[HSEsol] (11-20)-oriented hexagonal hafnium telluride HfTe surface [P-6m2, hexagonal], film 7.4 angstroms in thickness (remark: doubtful: the gap is so narrow that the bands may be crossed or inverted): calculated direct band gap = 0.117 eV
[HSE06] (1 0 0)-oriented orthorhombic beryllium zinc selenide BeZnSe2 surface [Pmn21, orthorhombic], film 9.5 angstroms in thickness: calculated direct band gap = 3.316 eV
[HSEsol] SrTcO3, (110) film, about 10 Å thick (on the ordered crystal's own axes), with Se for the outermost O: calculated direct band gap = 1.234 eV
[optB88-vdW] (1 0 0)-oriented monoclinic potassium cadmium chloride K2CdCl4 surface [C2/m, monoclinic], film 17.2 angstroms in thickness: calculated direct band gap = 3.804 eV
[HSE12] (11-20)-oriented rhombohedral BiKSTe surface [R3m, rhombohedral], film 6.4 angstroms in thickness: calculated direct band gap = 1.918 eV
[SCAN+rVV10] triclinic BaSiTe3 [P-1, triclinic]: calculated direct band gap = 1.542 eV
[HSE12] tetragonal rubidium calcium trichloride (RbCaCl3) [P4/mbm, tetragonal], (1 0 0) surface plane, film 11.1 angstroms in thickness: calculated direct band gap = 6.503 eV
[PBEsol] K2SnBr4 [C2/m]: calculated direct band gap = 2.391 eV
[HISS+SOC] monoclinic PtSnS3Se [Cm, monoclinic], freestanding sheet, number of layers: 3: calculated direct band gap = 2.225 eV
[r2SCAN+D3(BJ)-ATM] (1 1 0)-oriented tetragonal scandium indium aluminum nitride Sc2InAlN4 surface [P4/mmm, tetragonal], film 6.7 angstroms in thickness: calculated direct band gap = 0.723 eV
[LDA] (0 1 0)-oriented monoclinic FeSbSe surface [P21/c, monoclinic], film 12.1 angstroms in thickness: calculated direct band gap = 0.229 eV
[HSEsol] (1 0 0)-oriented tetragonal calcium lanthanum thorium nitride CaLa2ThN4 surface [I4/mmm, tetragonal], film 5.1 angstroms in thickness: calculated direct band gap = 1.799 eV
[HSE06] tetragonal RaFAt [P4/nmm, tetragonal]: calculated direct band gap = 4.017 eV
[HSE06] tetragonal zinc aluminum selenide (ZnAl2Se4) [I-42m, tetragonal], (1 0 1) surface plane, film 4.9 angstroms in thickness: calculated direct band gap = 2.623 eV; vs experiment: ZnAl2Se4 (I-4): band gap 3.52 eV (at 13 K, by optical spectroscopy, on a single crystal)
[HSE06] (11-20)-oriented rhombohedral Cd2Mg2Se3Te surface [R3m, rhombohedral], film 6.5 angstroms in thickness: calculated direct band gap = 2.660 eV
[HSE06] Ga2Cs2As2O, (110)-cut slab, ~8 Å thick, indexed on the ordered crystal's axes, outermost Cs replaced by K: calculated direct band gap = 2.013 eV
[r2SCAN] orthorhombic gallium aluminum arsenide GaAl2As3 [Cmc21, orthorhombic]: calculated direct band gap = 1.865 eV
[LDA] WMoS4 [Cm], sheet, 1 layer: calculated direct band gap = 1.722 eV; vs experiment: bulk WMoS4 (alloy, P63/mmc): smallest direct gap 1.85 eV (photoluminescence)
[HSE06] ScInN2 [Pmma], (100) surface, 11.3 Å film: calculated direct band gap = 0.708 eV
[r2SCAN+rVV10+SOC] CsAuC2 [P4/mmm], (110) surface, 16.7 Å film: calculated direct band gap = 1.485 eV
[PBEsol] (1 0 0)-oriented tetragonal potassium lithium chromium oxide KLiCrO4 surface [I-4, tetragonal], film 11.0 angstroms in thickness: calculated direct band gap = 2.612 eV
[LDA] (1 0 0)-oriented tetragonal potassium calcium arsenide KCaAs surface [P4/nmm, tetragonal], film 12.7 angstroms in thickness: calculated direct band gap = 0.879 eV
[HSE03] (0 1 0)-oriented orthorhombic strontium calcium telluride SrCa2Te3 surface [Immm, orthorhombic], film 9.6 angstroms in thickness: calculated direct band gap = 2.442 eV
[HSE06] TlPO3 [P21/c]: calculated direct band gap = 5.284 eV